Calculated properties

According to r2SCAN, a P(S) center in Hg2LiS4Tl [I-42m] (substituted fraction x = 1/16) has a lattice parameter a of 5.794 Å, a cell parameter along the c axis of 11.82 Å, an average of the 4 shortest interatomic distances from the doping site of 2.491 Å and a lattice volume change on a per-atom basis of -0.315 %.
At the r2SCAN level, a Sn(Si) center in In6N8SiZn [P-42m] (substituted fraction x = 1/4) shows a lattice parameter a of 4.868 Å, a cell parameter along the c axis of 9.714 Å, an average of the 4 shortest interatomic distances from the doping site of 2.069 Å and a lattice volume change on a per-atom basis of 1.664 %.
In the lab, TiCo3 (Pm-3m) shows a = 3.571 Å (diffraction). According to r2SCAN, L12 TiCo3 [Pm-3m] (remark: doubtful) has a lattice parameter a of 3.586 Å.
According to r2SCAN, Bi substituting for Sb in Ba2LaSbO6 [C2/m] (1 in 4) has a lattice parameter a of 10.60 Å, a unit cell dimension b of 6.122 Å, a cell parameter along the c axis of 6.183 Å, an average of the 6 shortest interatomic distances from the doping site of 2.094 Å and a lattice volume change on a per-atom basis of 1.366 %.
According to r2SCAN, CaCuLaSSe2 [Cmcm] has a lattice parameter a of 4.055 Å, a unit cell dimension b of 12.94 Å and a cell parameter along the c axis of 10.97 Å.
According to r2SCAN, ordered PbSnS1.5Te0.5 [P-1] has a lattice parameter a of 4.267 Å, a unit cell dimension b of 7.355 Å, a cell parameter along the c axis of 7.407 Å, a mass per unit volume of 6.628 g/cc, an average distance from each atom to its closest neighbor of 2.969 Å and a shortest nearest-neighbor distance of 2.924 Å.
According to r2SCAN, Nb14FePt [P4/mmm] has a lattice parameter a of 6.496 Å and a cell parameter along the c axis of 6.527 Å.
At the HSE06 level, a Mo(Mg) center in chalcopyrite magnesium silicon phosphide (substituted fraction x = 1/16) shows a lattice parameter a of 5.675 Å, a cell parameter along the c axis of 10.30 Å, an average of the 4 shortest interatomic distances from the doping site of 2.382 Å and a lattice volume change on a per-atom basis of -0.338 %.
According to r2SCAN, Ge substituting for Ga in Zr5Ga2C3 [C2/m] (1 in 6) has a lattice parameter a of 5.789 Å, a unit cell dimension b of 3.342 Å, a cell parameter along the c axis of 16.82 Å, an average of the 12 shortest interatomic distances from the doping site of 3.146 Å and a lattice volume change on a per-atom basis of -0.476 %.
According to r2SCAN, BaAuAgGe2 [I-4m2] has a lattice parameter a of 4.629 Å, a cell parameter along the c axis of 10.66 Å, a mass per unit volume of 8.545 g/cc, an average distance from each atom to its closest neighbor of 2.810 Å and a shortest nearest-neighbor distance of 2.573 Å.
According to r2SCAN, FeNi2Pt3 [P-1] has a lattice parameter a of 5.406 Å, a unit cell dimension b of 5.921 Å, a cell parameter along the c axis of 5.970 Å, a mass per unit volume of 15.56 g/cc, an average distance from each atom to its closest neighbor of 2.557 Å and a mean interatomic distance between platinum and its 12 nearest neighbouring atoms of 2.688 Å.
At the r2SCAN level, Mg substituting for In in TiIrRhIn [I-4m2] (1 in 8) shows a lattice parameter a of 4.232 Å, a cell parameter along the c axis of 6.911 Å, an average of the 12 shortest interatomic distances from the doping site of 2.785 Å and a lattice volume change on a per-atom basis of -0.673 %.
According to r2SCAN, vanadium on the Ti site in Ge2Ti2W [P4/mbm] (substituted fraction x = 1/12) has a lattice parameter a of 6.631 Å, a cell parameter along the c axis of 3.498 Å, an average of the 6 shortest interatomic distances from the doping site of 2.603 Å and a lattice volume change on a per-atom basis of -0.637 %.
According to HSE06, Al2BaO8Ti2 [P-3] has a lattice parameter a of 5.534 Å, a cell parameter along the c axis of 8.023 Å, a mass per unit volume of 3.238 g/cc, an average distance from each atom to its closest neighbor of 1.831 Å and a shortest nearest-neighbor distance of 1.734 Å.
When Nb (bcc, Im-3m) is measured, the density is 8.58 g/cm³ (293 K, X-ray diffraction). At the r2SCAN level, Nb (niobium metal) [Fd-3m] shows a lattice parameter a of 7.663 Å, a mass per unit volume of 8.227 g/cc, an average distance from each atom to its closest neighbor of 2.865 Å and a mean interatomic distance between niobium and its 6 nearest neighbouring atoms of 2.865 Å.
According to r2SCAN, Rb substituting for Sr in SrCu2O3 [Cmmm] (1 in 6) has a lattice parameter a of 3.907 Å, a unit cell dimension b of 11.46 Å, a cell parameter along the c axis of 3.625 Å, an average of the 8 shortest interatomic distances from the doping site of 2.838 Å and a lattice volume change on a per-atom basis of 2.496 %.
According to r2SCAN, AuMg2Y [Cmcm] has a lattice parameter a of 4.356 Å, a unit cell dimension b of 10.35 Å, a cell parameter along the c axis of 8.076 Å, a mass per unit volume of 6.104 g/cc, an average distance from each atom to its closest neighbor of 2.818 Å and a shortest nearest-neighbor distance of 2.754 Å.
According to r2SCAN, La3ScSn12 [P4/mmm] has a lattice parameter a of 4.777 Å and a cell parameter along the c axis of 18.79 Å.
At the PBEsol level, CoFe3Mn [I4mm] shows a lattice parameter a of 2.781 Å and a cell parameter along the c axis of 14.07 Å.
According to r2SCAN, CuLaRuY [F-43m] has a lattice parameter a of 7.015 Å, a mass per unit volume of 7.550 g/cc, an average distance from each atom to its closest neighbor of 3.038 Å and a shortest nearest-neighbor distance of 3.038 Å.
At the r2SCAN level, a Cu(Co) center in Co3Hf2Mn [R-3m] (substituted fraction x = 1/12) shows a lattice parameter a of 4.954 Å, a cell parameter along the c axis of 11.91 Å, an average of the 6 shortest interatomic distances from the doping site of 2.488 Å and a lattice volume change on a per-atom basis of 0.376 %.
Experiment gives Cu2SnS3 (Cc) a = 6.65, b = 11.53, c = 6.66 Å (powder, on the paper's own axes). At the r2SCAN level, Cu2SnS3 [Cc] shows a lattice parameter a of 6.642 Å, a unit cell dimension b of 11.51 Å and a cell parameter along the c axis of 6.665 Å.
According to HSE06, ordered AlAs0.375Sb0.625 [Pm] has a lattice parameter a of 5.974 Å, a unit cell dimension b of 8.465 Å and a cell parameter along the c axis of 8.473 Å.
At the r2SCAN level, CrHfTa [Imma] shows a lattice parameter a of 5.002 Å, a unit cell dimension b of 5.695 Å, a cell parameter along the c axis of 7.192 Å, a mass per unit volume of 13.34 g/cc, an average distance from each atom to its closest neighbor of 2.686 Å and a mean interatomic distance between hafnium and its 12 nearest neighbouring atoms of 2.860 Å.
At the r2SCAN+D3(BJ) level, a Sb(Mo) center in ordered W0.5Mo0.5S1.5Se0.5 [P-1] (substituted fraction x = 1/4) shows a lattice parameter a of 3.279 Å, a unit cell dimension b of 5.692 Å, a cell parameter along the c axis of 12.86 Å, an average of the 6 shortest interatomic distances from the doping site of 2.564 Å and a lattice volume change on a per-atom basis of 3.992 %.
According to HSE06, vanadium on the Te site (3-fold site) in Ga2Te5 (digallium pentatelluride) [I4/m] (substituted fraction x = 1/20) has a lattice parameter a of 8.012 Å, a cell parameter along the c axis of 6.873 Å, an average of the 2 shortest interatomic distances from the doping site of 2.767 Å and a lattice volume change on a per-atom basis of -3.473 %.
At the r2SCAN level, MgHg5SeTe5 [P1] shows a lattice parameter a of 4.596 Å, a unit cell dimension b of 9.175 Å and a cell parameter along the c axis of 10.23 Å.
According to r2SCAN, a Si(P) center (site 5 of 5) in Al2In4P5Sb [P1] (substituted fraction x = 1/10) has a lattice parameter a of 4.162 Å, a unit cell dimension b of 7.136 Å, a cell parameter along the c axis of 11.07 Å, an average of the 4 shortest interatomic distances from the doping site of 2.548 Å and a lattice volume change on a per-atom basis of 0.559 %.
At the r2SCAN level, a S(N) center (site 2 of 2) in As3Ga7N2P2 [P1] (substituted fraction x = 1/4) shows a lattice parameter a of 3.848 Å, a unit cell dimension b of 6.519 Å, a cell parameter along the c axis of 11.20 Å, an average of the 4 shortest interatomic distances from the doping site of 2.455 Å and a lattice volume change on a per-atom basis of 4.736 %.
According to r2SCAN, Sc substituting for Ti (next to 2 Ir and 6 Ru) in Ti6Ru5Ir [Immm] (1 in 12) has a lattice parameter a of 4.355 Å, a unit cell dimension b of 6.160 Å, a cell parameter along the c axis of 13.06 Å, an average of the 8 shortest interatomic distances from the doping site of 2.704 Å and a lattice volume change on a per-atom basis of 1.045 %.
At the r2SCAN level, an Al(Si) center (site 4 of 4) in IrNb4Pd3Si4 [Pm] (substituted fraction x = 1/8) shows a lattice parameter a of 6.457 Å, a unit cell dimension b of 3.783 Å, a cell parameter along the c axis of 7.410 Å, an average of the 9 shortest interatomic distances from the doping site of 2.619 Å and a lattice volume change on a per-atom basis of 0.618 %.
According to r2SCAN, an Ag(Li) center in LiPd2 [Fd-3m] (substituted fraction x = 1/8) has a lattice parameter a of 7.342 Å, an average of the 16 shortest interatomic distances from the doping site of 3.075 Å and a lattice volume change on a per-atom basis of 0.036 %.